DFT results

| formula | space group | system | experimental value | functional | result |
|---|---|---|---|---|---|
| Cu$_2$CdSiSe$_2$S$_2$ | C2 | - | - | AMSET without the carriers' screening of phonons (r2SCAN's bands fitted to HSE06's, with spin-orbit coupling) | electron mobility at 600 K (AMSET) 118 cm²/(V s); n-type PF_max at 600 K calculated with AMSET 5.3 μW/(cm K²); Seebeck coefficient calculated with AMSET at 600 K and an electron concentration of 10¹⁹ cm⁻³ -187 uV/K; zT_max (n-type, 600 K, assumed κ$_{lat}$) 0.26; electron mobility μ$_e$ at 600 K along the second-highest-mobility axis (AMSET) 120 cm²/(V s); electron POP scattering rate at 600 K (undoped crystal) 68.8 per ps |
| Rb$_2$GeS$_3$ | C2/m | - | - | r2SCAN+rVV10 | net spin moment 0.00 Bohr magnetons per atom |
| ErZnAsO | P4/nmm | - | - | PBEsol, with HSE06's band energies | electron mobility weighted by the density-of-states effective mass to the power 3/2 30 cm²/(V s); μ$_e$ along c 64 cm²/(V s) |
| BaMgO$_2$ | P3$_1$21 | - | - | r²SCAN | κ$_{ph}$,a (300 K, r2SCAN BTE) 4.19 W m⁻¹ K⁻¹; lattice thermal conductivity along the b axis at 300 K (BTE, r2SCAN) 4.19 W m⁻¹ K⁻¹; κ$_L$ along c at 300 K (r2SCAN-BTE) 4.40 W m⁻¹ K⁻¹; phonon mean free path at which the normalized cumulative κ$_L$ reaches 0.5 (BTE with r2SCAN, T = 300 K) 68.4 nm; direction-averaged phonon thermal conductivity of the isotopically pure crystal at 300 K from the Boltzmann transport equation with r2SCAN 4.28 W m⁻¹ K⁻¹; four-phonon scattering fraction for heat-carrying modes at 300 K from the Boltzmann transport equation with r2SCAN 7.1 % |
| MnFe$_2$Cl$_8$ | C2/m | - | - | r2SCAN+U+rVV10 | modulus of rigidity 12 GPa; tensile modulus 30 GPa |
| weberite-type Ca$_2$Sb$_2$O$_7$ | - | - | - | r²SCAN | electronic dielectric constant 3.65; frequency of the lowest Γ-point optical mode 81 1/cm; top of the phonon spectrum at Γ with the LO–TO correction applied 841 1/cm; mean infrared-active phonon frequency 132 1/cm |
| Na$_4$HgIn$_3$ | P$\bar{4}$m2 | - | - | r²SCAN | E$_{form}$ -0.26 eV/atom |
| NaHg$_7$ | Fm$\bar{3}$m | - | - | r²SCAN | relative spread of the superconducting gap Δ$_k$ across the Fermi surface in r2SCAN 33 %; ξ$_{clean}$ (r²SCAN) 327 nm; London magnetic penetration depth of the defect-free crystal from r2SCAN 61 nm; λ$_{ep}$⟨(ħω)²⟩ with the r²SCAN functional 16 meV²; logarithmic average phonon frequency ω$_{log}$ in r2SCAN 2.9 meV |
| V$_4$C$_3$ | Cmmm | - | - | phonons alone in r2SCAN, at 300 K | electronic mean free path ℓ at T = 300 K calculated with r²SCAN 4.0 nm |
| NaCl-type CaTe | - | - | optical gap 4.1 eV | HSE06 | calculated electronic band gap 2.29 eV |
| chalcopyrite MgSnAs$_2$ | I$\bar{4}$2d | - | - | a thermal average over PBEsol's bands (fitted to HSE06's) | HSE06 conductivity effective mass of electrons 0.106 m_e |
| Ca2AlO4 | I4/mmm | (211) surface | - | r²SCAN | γ$_{surf}$ 1.12 J m-2 |
| MgZr$_5$N$_6$ | C2/m | - | - | linear response in r2SCAN | electron-phonon interaction constant λ 0.63 |
| Rb$_2$TeF$_7$ | C2/c | - | - | r²SCAN | ρ 4.18 g/cm³; ΔE vs. competing phases 43 meV/atom; cohesive energy per atom 3.50 eV/atom |
| AgCuZnGeTe$_4$ | I$\bar{4}$ | - | - | HSE06 | smallest HSE06 direct gap between the first and second conduction bands near the band edge (up to 5 eV) 1.54 eV |
| Al$_2$Se$_3$ | Cc | - | - | Boltzmann equation in the hybrid HSE06 | relative coherence contribution to the lattice thermal conductivity at 300 K (BTE, HSE06) 1.90 %; ratio of κ$_L$ along the most conductive direction to that along the least conductive at 300 K (Boltzmann transport, HSE06) 1.69; lattice contribution to the thermal conductivity at 300 K, minimized over direction (Boltzmann equation, HSE06 hybrid functional) 3.73 W m⁻¹ K⁻¹; mean frequency-normalised phonon linewidth at 300 K from HSE06 Boltzmann transport 1.05 %; average lattice thermal conductivity at 300 K (HSE06) 4.7 W m⁻¹ K⁻¹ |